Calculated properties

compound; symmetry; case; method; remark; result; measured
InZn5; #155; -; PET-OMAD-S (machine-learned potential); -; lowest optical phonon at the zone centre (negative if imaginary) 38.81 cm⁻¹; -
F11I2Ta2; #5; -; r2SCAN+D3(BJ); doubtful; "lattice constant a 13.30 Å; lattice constant b 8.467 Å; lattice constant c 4.920 Å"; -
O8Ti3W; #12; +2% (001) biaxial strain; PET-OMat-S (machine-learned potential); -; "energy relative to the unstrained cell 7.750 meV/atom; mean in-plane stress, positive in tension 5.635 GPa"; -
As6GaIn5; #8; -; DFT (PBE); -; volume 28.6 Å³/atom; -
VPtTe4; P2/m; at 8 GPa; DFT-LDA; -; net moment 0.19 μB/atom; -
B2Fe5Si; #140; -; DFT (PBE); -; "density of states within about 0.4 eV of the Fermi level 0.853 states/eV per atom; spin polarisation near the Fermi level -40.27 %; largest spin moment on one atom 2.085 μB"; -
SrCaCr2Bi4; P4mm; -; DFT-LDA; "not the ground state; doubtful"; volume 25.9 Å³/atom; -
cubic titania; #225; -; DFT (PBEsol); -; energy of formation -2.99 eV/atom; TiO2 (TiO2 type): formation enthalpy = -945 kJ/mol
CsCl-type TiZn; -; -; DFT (PBEsol); -; bulk modulus 127 GPa; -
Al3NiO6; #7; -; PBE+U; -; largest spin moment on one atom 1.430 μB; -
AlAs6B5; #189; -; GFN1-xTB (tight binding); without LO-TO splitting; top optical phonon 891 cm-1; -
B4N3P; #8; -; GFN1-xTB (tight binding); -; volume 7.4 Å³/atom; -
SrLu2Mn2O7; C2/m; -; PBE+U; -; energy of formation -3.07 eV/atom; -
aluminium tantalate; #119; -2% (001) biaxial strain; DFT (PBE); -; static permittivity 14.6; -
ordered Hf0.75Ti0.25N; #11; +2.4% (100) biaxial strain; PET-OMat-S (machine-learned potential); -; volume 11.6 Å³/atom; -
zinc blende gallium(III) nitride; #216; -; PET-OMAD-S (machine-learned potential); -; volume 11.4 Å³/atom; GaN (P63mc): volume = 11.52 Å³/atom (diffraction)